With r2SCAN+rVV10, we obtain for As₂PdRb₂Zr (space group P4₂/nmc, no. 137) a density of 5.36 g/cm³, an energy above competing phases of -8 meV/atom and a cohesive energy of 3.85 eV/atom. Calculations on Br₂ClK (space group P2/m, no. 10) with PBE0 yield a calculated band gap of 3.79 eV. With r²SCAN, we obtain for AgO₂Y (space group R3̄m, no. 166) a density of 5.76 g/cm³, an energy above competing phases of -6 meV/atom and a cohesive energy of 5.65 eV/atom. With r2SCAN, from the Fermi surface, we obtain for LiYIn2 (space group Fm-3m) a mean plasma frequency of 5.04 eV. With HSE, we obtain for calcite-type AlBO3 (space group R-3c) a calculated least direct gap of 8.05 eV. Calculations on filled skutterudite P₁₂Ru₄Y with PBEsol, quasi-harmonic to first order yield a mean linear thermal expansion at 300 K by PBEsol of 7.1 10⁻⁶/K, a mean linear thermal expansion from 300 to 1000 K by PBEsol of 8.0 10⁻⁶/K, a mean Grüneisen parameter at 300 K by PBEsol of 1.62 and a thermal pressure coefficient at 300 K by PBEsol of 3.76 MPa/K. Calculations on CaAl2Si2-type As₂BaCd₂ with r2SCAN+rVV10 yield a mean electron mass of 0.14 electron masses. Calculations on copper germanium sulphide (space group Cmc2₁, no. 36) with r²SCAN yield a static permittivity of 12.4. Calculations on MoNbTi₆ (space group R3̄m, no. 166) with r²SCAN (remark: the magnetic order is undecided) yield a net moment of 0.00 μB per atom. With r²SCAN, we obtain for NiAs-type platinum monobismuthide an energy of formation of -0.28 eV per atom. With r²SCAN, we obtain for AsNiPTb₂ (space group P6₃/mmc, no. 194) a density of 8.08 g/cm³, an energy above competing phases of 30 meV/atom and a states at Fermi level of 0.22 per eV per atom. With r²SCAN, we obtain for thallous arsenate (space group P6₃, no. 173) an electronic permittivity by r2SCAN of 4.76. Calculations on Ca2Au3Bi (space group Pmm2) with r²SCAN yield an energy of formation of -0.73 eV per atom. Calculations on GeMnNb (space group Pnma, no. 62) with r²SCAN yield a volume of 15.1 Å³ per atom. In experiments on GeMnNb (P-62m), the volume is 14.94 Å³/atom (diffraction). With r2SCAN with independent particles and HSE06's gap, where absorption reaches 1 per μm, we obtain for Ge₂N₃Na (space group Imm2, no. 44) (gap: HSE06, wavelength: 589, thickness: 500) (remark: by direct transitions alone, 0.32 eV above the indirect gap) a photon energy at which absorption reaches 1 per μm of 2.82 eV. Calculations on AgSi₃Th₂ (space group P6̄m2, no. 187) with GGA-PBEsol yield a density of 8.76 g/cm³ and a states at Fermi level of 0.36 per eV per atom.